DFT results

According to MS-B86bl, the (100) surface of MoRh4Pt4 intermetallic (space group I4/mmm, no. 139) (16.3 Å slab) has a work function Φ of 4.98 eV.
According to MS0, the (010) surface of Pd3Au4 intermetallic (space group Immm, no. 71) (9.8 Å slab) has a work function Φ of 5.18 eV.
According to r²SCAN, the (100) surface of Ru5Ir4 intermetallic (space group I4/mmm, no. 139) (16.1 Å slab) has a work function Φ of 4.52 eV.
At the r²SCAN level, the (11-20) surface of Sr6Rh2Ag (space group P-31m) (11.0 Å film) shows a work function Φ of 2.38 eV.
According to vdW-DF2, the (10-10) surface of CaPtGe (space group P-62m) (18.2 Å film) has a work function Φ of 3.31 eV.
At the r2SCAN+SOC level, the (11-20) surface of yttrium carbide Y2C (space group P-3m1, no. 164) (8.9 Å slab) shows a work function Φ of 2.89 eV. Measurements on Y2C (R-3m) find a work function of 2.9 eV (polycrystal, photoelectron spectroscopy).
According to r²SCAN, the (100) surface of WPd8 (space group I4/mmm) (8.2 Å film) has a work function Φ of 4.84 eV.
At the HSE06 level, the (100) surface of SrNi4In2 (space group I4/mcm) (7.8 Å film) shows a work function Φ of 4.04 eV.
At the PBEsol level, the (110) surface of Sc2PtPd intermetallic (space group Fm-3m, no. 225) (13.8 Å slab) shows a work function Φ of 3.66 eV.
According to PBEsol, a thin film exposing the (111) face of titanium aluminum carbide Ti6Al2C (≈14-Å-thick layer, indices in the ordered crystal's lattice basis) has a work function Φ of 4.35 eV.
At the TM level, the (010) surface of GePt2Si2 (space group P21/m, no. 11) (7.2 Å slab) shows a work function Φ of 4.67 eV.
According to HSE06, the (001) surface of copper platinum antimonide CuPtSb (space group Cmce, no. 64) (12.9 Å slab) has a work function Φ of 4.75 eV.
At the rev-vdW-DF2 level, the (10-10) surface of Ag3Sn intermetallic (space group P63/mmc, no. 194) (10.3 Å slab) shows a work function Φ of 4.51 eV.
According to HISS+SOC, the (001) surface of TaNi (space group P4/nmm) (11.5 Å film) has a work function Φ of 4.70 eV.
According to SCAN+rVV10, the (101) surface of Ti4Mo intermetallic (space group I4/m, no. 87) (8.7 Å slab) has a work function Φ of 3.76 eV.
At the r²SCAN level, the (110) surface of Ti5Mn4Cu intermetallic (space group P4/mmm, no. 123) (6.3 Å slab) (remark: doubtful) shows a work function Φ of 4.41 eV.